Compound	Space group	System	Functional	Remark	Result	experiment
monoclinic Al₂AsGa₂N₃	Cm	(010) slab, film thickness 8.4 Å	SevenNet-0 (machine-learned potential)	-	surface energy 0.34 J m⁻²	-
trigonal SSeTe₂Zn₄	P3m1	neutral Te vacancy (site 2 of 2), supercell size: 32 atoms	GGA-PBE	-	calculated largest energy gap near the Fermi level 0.707 eV; calculated occupied-unoccupied gap 0.707 eV	-
Ru2CuAl	Pmn21	-	GGA-PBEsol	-	cell parameter a 4.327 Å; b 4.554 Å; lattice parameter c 5.301 Å; volumetric mass density 9.303 g/cm3; mean nearest-neighbor separation 2.585 Å; minimum atomic pair distance r_min 2.580 Å	-
monoclinic GeNiPdSi	Pm	Al dopant on a Ge site (next to 2 Ge, 2 Ni and 4 Pd), 1 out of 8	GGA-PBEsol	-	cell parameter a 5.474 Å; b 3.363 Å; lattice parameter c 5.986 Å; average distance from the dopant site to its 8 nearest neighbors 2.569 Å; relative change in volume per atom -0.248 %	-
LiNbO3-type LiO₃Ta	-	Nb dopant on a Ta site, 1 out of 8	HSE06@PBE	-	calculated largest energy gap near the Fermi level 5.532 eV; calculated occupied-unoccupied gap 5.532 eV	undoped LiO3Ta (R3c): band gap = 4.7 eV
InSc2N3	P-3m1	(10-10) surface, 8.4 Å film	GGA-PBE	-	ionization potential 3.71 eV	-
rhombohedral BiNa₂NbO₆	R3	neutral O vacancy (site 1 of 2), pure-element reservoirs, 30-atom supercell	SevenNet-0 (machine-learned potential)	-	ΔEf 0.21 eV	-
CdZn2S3	I-4m2	(100) surface, 5.9 Å film	PBE+rVV10L	-	ionization potential 5.89 eV	-
monoclinic In₂Na₁₀SSe₇	Pm	-	vdW-DF-cx	-	calculated energy gap 1.53 eV	-
SnGeSeTe	R3m	(11-20) surface, 4.2 Å film	GGA-PBE	-	electron affinity χ 3.83 eV	-
MgLiP	P-62m	(10-10) surface, 17.0 Å film	LAK	-	ionization potential 4.02 eV	-
β′-AlNi₂Ti	-	neutral Ti vacancy, supercell size: 32 atoms	PW91	-	density of states within about 0.4 eV of the Fermi energy 0.766 states/eV per atom	-
InBAs2	P3m1	-	LDA	-	density of states within about 0.4 eV of the Fermi energy 0.190 states/eV per atom	-
zinc-blende GaP	-	(110) slab, film thickness 13.5 Å	HSE06@PBE	-	calculated energy gap 1.59 eV	bulk GaP (zincblende, F-43m): band gap = 2.25 eV (300 K)
Mo4S7Se	P3m1	N substituting for S (site 5 of 7), 3.57% N	PBE+D3(BJ)	-	cell parameter a 3.158 Å; lattice parameter c 24.20 Å; average distance from the dopant site to its 3 nearest neighbors 2.008 Å; relative change in volume per atom -0.858 %	-
β-N₄Sn₃	-	(0001) slab, film thickness 3.5 Å	GGA-PBE	-	ionization potential 6.06 eV	N4Sn3 (Fd-3m): ionisation energy = 5.9 eV (film)
chalcopyrite MgSnAs2	I-42d	(110) surface, 4.3 Å film	GLLB-SC	-	calculated energy gap 2.44 eV	-
trigonal Ge₃Sn	P3m1	-	GGA-PBE	-	cell parameter a 4.219 Å; lattice parameter c 6.972 Å; volumetric mass density 5.199 g/cm3; mean nearest-neighbor separation 2.551 Å; minimum interatomic distance excluding H atoms 2.509 Å	-
monoclinic LaO₄Ta	P2/c	(010) slab, film thickness 11.3 Å	r²SCAN+D3(BJ)-ATM	-	ionization potential 7.04 eV	-
trigonal Al₂GaIn₃N₆	P3m1	neutral antisite Ga on the Al sublattice (site 1 of 2), pure-element reservoirs, 36-atom supercell	SevenNet-0 (machine-learned potential)	-	ΔEf 1.60 eV	-
monoclinic GaH₂O₄Y	Pm	-	LDA	-	formation energy -2.37 eV atom⁻¹	-
alpha-FeO₄S	-	-	revTPSS	-	net magnetization 0.67 μB per atom	-
FeCoNi	I4mm	Zn substituting for Fe, 11.1% Zn	GGA-PBEsol	-	density of states within about 0.4 eV of the Fermi energy 1.089 states/eV per atom; spin polarization near EF -52.04 %; total spin magnetic moment of the cell 39.67 Bohr magnetons; highest spin moment of any atom 2.475 Bohr magnetons	-
trigonal CNNbV	P3m1	neutral H interstitial, in-plane strain: -1.5% biaxial, plane: (0001), cell size: 36 atoms, μi = μi(pure element)	rVV10	doubtful: it includes the strain energy of another functional's geometry	ΔEf 1.48 eV	-